When TlTaSe2 (space group P-6m2) is calculated with DFT (r2SCAN), the formation energy is -0.8 eV per atom. We ran hybrid DFT (HSE06) on PbCl2-type thorium dioxide and found that its calculated band gap is 5.1 eV. In experiments on ThO2 (fluorite (cubic), Fm-3m), the band gap is 5.4 eV (single crystal, spectroscopic ellipsometry). When Lu₂CuO₄ (space group I4/mmm) is calculated with DFT (r2SCAN), the volume is 12 Å³ per atom. When B₄CO₄ (space group I4̄) is calculated with DFT (r2SCAN), the volume is 7 Å³ per atom. When MnWCl₅ (space group C2/m) is calculated with r2SCAN+U+rVV10, the volume is 24 Å³ per atom. When K2Ti2O5 (space group P4/nmm) is calculated with DFT (r2SCAN), the formation energy is -2.9 eV per atom. We ran HSEsol on FrKAu2Cl6 (space group I-4m2) and found that its net magnetic moment is 0.0 μB per atom. When MoMnSi (space group Amm2) is calculated with DFT (r2SCAN), the largest atomic moment is 2.33 μB, the magnetisation is 0.00 T, the size of the spin polarisation at Fermi level is 0.0 % and the lead of parallel spins over the best other order is -36 meV per magnetic atom. We ran hybrid DFT (HSE06) on BaHPO₄·H₂O (space group P1) and found that its calculated least direct gap is 7.48 eV. We ran DFT (PBE) on LiMnSnO₄ (space group Imma) and found that its net magnetic moment is 0.0 μB per atom. We ran DFT (r2SCAN) on Li₄RhO₄ (space group P4₂/mcm) and found that its density is 3.23 g/cm³, its energy above competing phases is 358 meV/atom and its cohesive energy is 3.93 eV/atom. When NaBa₂FeS₄ (space group P1̄) is calculated with DFT (r2SCAN), the density is 3.80 g/cm³, the energy above competing phases is -2 meV/atom and the cohesive energy is 4.39 eV/atom.